Computed values

With DFT-PBE, we obtain for TaBiS4 (Cmmm) a calculated bandgap of 0.00 eV.
Calculations on NiSbTe4 (P2/m) (uniaxial [100] strain of +0.8%) with PBE+D3(BJ) yield a volume per atom of 26.0 Å³ per atom.
Calculations on SnTiBa2O6 (Pmm2) (biaxially strained by +2.4% in the (100) plane, cell otherwise fixed) with DFT-PBE yield a mean NN distance of 2.174 Å, a shortest Ba–neighbor distance in the first coordination shell of 2.887 Å and a d_max from Ba to its first coordination shell of 3.074 Å.
Calculations on WGeSi (C2/m) (-2.4% biaxial strain in the (010) plane) with PET-OMAD-S (machine-learned potential) yield a volume per atom of 13.7 Å³ per atom.
Calculations on SnGe2O6 (C222) with DFT (LDA) yield a lattice constant a of 5.448 Å, a b of 9.703 Å, a length of lattice vector c of 6.103 Å, a density of 3.705 g cm⁻³ and a mean NN distance of 1.747 Å.
Calculations on CaTiO3 (calcium titanate) (P4mm) with DFT-PBE yield a volume per atom of 12.7 Å³ per atom. As measured, CaTiO3 (Pnma) has a volume of 11.18 Å³/atom (diffraction).
With DFT-PBEsol, we obtain for Sn2SrCaO6 (Amm2) an electron effective mass of 0.21 m_0.
Calculations on TiCo2Be (Fm-3m) with DFT-PBEsol yield a ΔHf of -0.46 eV atom⁻¹.
With rev-vdW-DF2, we obtain for CrPS4 (chromium thiophosphate) (C2/m) (biaxially strained by -2.25% in the (001) plane, cell otherwise fixed) an electron effective mass of 1.10 m_0.
Calculations on AsS (arsenic monosulfide) (C2/c) with rev-vdW-DF2 (remark: doubtful: it relaxed to a cell whose proportions differ from the given one's by over 8%) yield an energy relative to the P21/c phase of 4.79 meV atom⁻¹.
With DFT-PBEsol, we obtain for Ba3Si4 (P42/mnm) (+0.75% equibiaxial strain in (110)) a calculated bandgap of 0.00 eV.
With DFT-PBE, we obtain for AlScY2N4 (Pmm2) (with the lattice vectors of Y2GaAlN4) a mean NN distance of 2.046 Å and an average distance from the Sc site to its 3 nearest neighbors of 2.038 Å.
With DFT-PBEsol, we obtain for KYNiO3 (Imm2) a ΔHf of -2.01 eV atom⁻¹.
Calculations on VHfC (P3m1) with DFT-PBE yield a total magnetic moment per atom of 0.18 Bohr magnetons per atom.
With BLYP, we obtain for WO3 (tungsten trioxide) (Pm-3m) (+0.75% equibiaxial strain in (001)) a calculated lowest direct band-gap energy E_dir of 1.484 eV. Experimentally, unstrained WO3 (P21/c) has a smallest direct gap of 3.5 eV (direct optical gap, photoelectrochemical).
With revPBE, we obtain for L12-ordered AuFe3 (remark: doubtful) a mean magnitude of the group velocity on the Fermi surface of 3.056 10⁵ m/s.
With PET-OMAD-S (machine-learned potential), we obtain for Al3In2P3Sb2 (Cm) (remark: without LO-TO splitting) a highest optical phonon frequency at Γ of 410 cm-1.
With rVV10, we obtain for SnVTe4 (P2/m) a lattice constant a of 6.233 Å, a b of 3.871 Å, a length of lattice vector c of 7.531 Å, a density of 6.242 g cm⁻³, a mean NN distance of 2.789 Å and a lattice angle β of the conventional cell of 95.31 degrees.
With DFT-r2SCAN, we obtain for GaYN2 (P-4m2) an electron effective mass of 0.24 m_0.
With DFT-PBE, we obtain for Ag4MnLi8 (Fmm2) a max. atomic spin moment ms of 3.820 μB.
With DFT-PBE, we obtain for fcc nickel a total magnetic moment per atom of 0.69 Bohr magnetons per atom. When it is measured, the saturation moment per atom is 0.6 μB (bulk).
Calculations on CdPbPCl (P3m1) with RPBE yield an electronic density of states near the Fermi level (within about 0.2 eV) of 0.260 states/eV per atom.
Calculations on PtSnTe4 (C2/m) with r²SCAN+rVV10 (remark: doubtful: it includes the strain energy of another functional's geometry) yield a ΔHf of -0.26 eV atom⁻¹.
With WC, we obtain for layered perovskite strontium orthotitanate (pressurized to 6 GPa) a volume per atom of 13.0 Å³ per atom. As measured, Sr2TiO4 (I4/mmm) at ambient pressure has a volume of 13.58 Å³/atom (diffraction).